Sc₂SeS (space group R3̄m) | HSE12 | DOS near EF (about ±0.2 eV): 0.336 states/eV per atom | average Fermi velocity: 5.185 10⁵ m/s
Pt3TeS2Se3 (space group Cm), -3% uniaxial strain along [010], other dimensions held | DFT (LDA) | DOS near EF (about ±0.2 eV): 0.189 states/eV per atom
SnSe (space group P3m1), fixed SnS cell | DFT-HSE06 | DOS near EF (about ±0.2 eV): 0.072 states/eV per atom
AlCo₃W₂ (space group Cmmm) | DFT-HSE06 | DOS near EF (about ±0.2 eV): 0.352 states/eV per atom
In₂Lu₂S (space group R3̄m), fixed Sc₂In₂S cell | HISS | DOS near EF (about ±0.2 eV): 0.406 states/eV per atom
Hf₄CN₃ (space group P4/mmm) | DFT-r2SCAN | DOS near EF (about ±0.2 eV): 0.260 states/eV per atom
ZrCu4Al (space group F-43m) | HSEsol | DOS near EF (about ±0.2 eV): 0.435 states/eV per atom
Ge3C (space group R-3m) | DFT-HSE06 | DOS near EF (about ±0.2 eV): 0.053 states/eV per atom
Pd4AuCu (space group P4/mmm) | DFT-PBEsol | DOS near EF (about ±0.2 eV): 1.323 states/eV per atom | polycrystalline shear modulus in the Voigt-Reuss-Hill approximation: 52.43 GPa | Hill-averaged Young's modulus: 144.3 GPa | single-crystal elastic constant C11: 285.9 GPa | single-crystal elastic constant C12: 125.2 GPa | single-crystal elastic constant C13: 176.1 GPa
ReMo2Se2Te4 (space group P-6m2) | DFT-HSE06 | DOS near EF (about ±0.2 eV): 0.152 states/eV per atom
L21 GaNi₂Nb | DFT-r2SCAN | DOS near EF (about ±0.2 eV): 0.568 states/eV per atom | average Fermi velocity: 3.500 10⁵ m/s | Drude ħω_p (rms average over x, y and z): 3.924 eV | ρ × λ (directional average): 12.67 10⁻¹⁶ Ω m²
La₄NAsSb₂ (space group P2/m) | DFT-r2SCAN | DOS near EF (about ±0.2 eV): 0.130 states/eV per atom
Al₄Ga₂CuLa (space group P4/mmm), fixed LaAuGa₂Al₄ cell | optB86b-vdW | DOS near EF (about ±0.2 eV): 0.279 states/eV per atom
Ru₂AlB₂ (space group P4/mbm) | HSE03 | DOS near EF (about ±0.2 eV): 0.279 states/eV per atom
Ru2Pt3 (space group R-3m), +1.6% biaxial strain in the (0001) plane | optB86b-vdW | DOS near EF (about ±0.2 eV): 1.140 states/eV per atom
TaSnTiSe₆ (space group P3m1), (101̄0) in-plane biaxial strain of +2%, no out-of-plane cell relaxation | revTPSS | DOS near EF (about ±0.2 eV): 0.352 states/eV per atom
Mo₄Ru₂Nb₃ (space group P3̄m1) | HSE12 (remark: doubtful) | DOS near EF (about ±0.2 eV): 0.665 states/eV per atom
fcc Pt, +0.5% (110) biaxial strain | DFT-PBEsol | DOS near EF (about ±0.2 eV): 1.775 states/eV per atom | average Fermi velocity: 4.348 10⁵ m/s | Drude ħω_p (rms average over x, y and z): 8.835 eV | ρ × λ (directional average): 3.452 10⁻¹⁶ Ω m² | total energy per atom referenced to zero strain: 0.807 meV/atom | average in-plane stress (σxx + σyy)/2 (tensile > 0): 1.717 GPa; vs measured: unstrained Pt (Fm-3m): plasma energy = 5.15 eV (Drude fit by eye to infrared optical constants)
CuRhAg₂ (space group P4mm) | optB88-vdW | DOS near EF (about ±0.2 eV): 1.029 states/eV per atom | average Fermi velocity: 3.137 10⁵ m/s | maximum local spin moment: 0.000 μ_B
CuAg₂Nb (space group P4/mmm) | DFT-PBEsol | DOS near EF (about ±0.2 eV): 1.224 states/eV per atom | average Fermi velocity: 2.232 10⁵ m/s | spin polarization near EF: -11.11 % | maximum local spin moment: 0.659 μ_B | Drude ħω_p (rms average over x, y and z): 3.686 eV | in-plane Drude plasma frequency: 4.257 eV
SnPdPtMg (space group Pmmm) | DFT (LDA) | DOS near EF (about ±0.2 eV): 0.368 states/eV per atom | average Fermi velocity: 8.270 10⁵ m/s
AlV₂ (space group Cmcm) | DFT (LDA) | DOS near EF (about ±0.2 eV): 0.918 states/eV per atom
Pd3AgCu2 (space group P-3m1), +2.4% shear strain between [11-20] and [0001] | vdW-DF-cx | DOS near EF (about ±0.2 eV): 0.473 states/eV per atom
Fe2NiPd (space group Cmmm), on the lattice of Fe2PtPd | DFT-PBEsol | DOS near EF (about ±0.2 eV): 0.745 states/eV per atom | average Fermi velocity: 3.970 10⁵ m/s | spin polarization near EF: -59.18 % | maximum local spin moment: 2.927 μ_B